DFT results

According to rSCAN, BC8 carbon (-1.2% biaxial strain in the (110) plane) has a calculated band gap of 2.60 eV. When unstrained C (phase not stated) is measured, the band gap is 5.5 eV (indirect).
At the r2SCAN level, fcc aluminium (at 1.5 GPa) shows a calculated band gap of 0.00 eV. As measured, Al (Fm-3m) at ambient pressure has a band gap of 0 eV (a metal, no gap).
According to r2SCAN, Ag2PdO2 (space group Immm) (at 4 GPa) has a calculated band gap of 0.31 eV.
At the PBE level, YScAl4N6 (space group Cm) (-0.75% biaxial strain in the (001) plane) shows a calculated band gap of 1.42 eV.
At the HSE06@PBE level, Rb3Cl2Br (space group P-6m2) (-1.2% uniaxial strain along [0001]) shows a calculated band gap of 5.40 eV.
According to HSE06@PBE, SnGe2O6 (space group C222) has a calculated band gap of 4.14 eV.
According to PBEsol, CuIn2AsS2 (space group I-4m2) has a calculated band gap of 0.00 eV.
At the rev-vdW-DF2 level, GaB3N2As2 (space group R3m) shows a calculated band gap of 0.00 eV.
At the HSE06@PBE level, MgZn3O4 (space group Pmm2) shows a calculated band gap of 3.00 eV. When MgZn3O4 (alloy, P63mc) is measured, the band gap is 3.83 eV (film, optical absorption).
According to mBJ, LiSb3O8 (space group P21/c) has a calculated band gap of 2.68 eV.
According to HSE06@PBE, baddeleyite (zirconium oxide) (at 12 GPa) has a calculated band gap of 6.16 eV. Experimentally, ZrO2 (P21/c) at ambient pressure has a band gap of 5.3 eV.
According to WC, KInF4 (space group I4/mcm) has a calculated band gap of 3.21 eV.
According to LDA, Cu2GaAlSe4 (space group I-4) has a calculated band gap of 0.27 eV. Experimentally, CuAl0.5Ga0.5Se2 (alloy) has a band gap of 2.21 eV (single crystal, 10 K, from A exciton series, wavelength-modulated reflectivity).
At the GLLB-SC level, Cd3SeTe2 (space group P3m1) (-3.6% uniaxial strain along [0001], other dimensions held) shows a calculated band gap of 1.15 eV.
At the GW (G0W0 from LDA) level, HfSnO4 (space group P-4m2) shows a calculated band gap of 3.05 eV.
According to PBEsol, Li4CaMgSi2 (space group R3m) (+2% biaxial strain in the (0001) plane) (remark: doubtful: the gap is so narrow that the bands may be crossed or inverted) has a calculated band gap of 0.14 eV.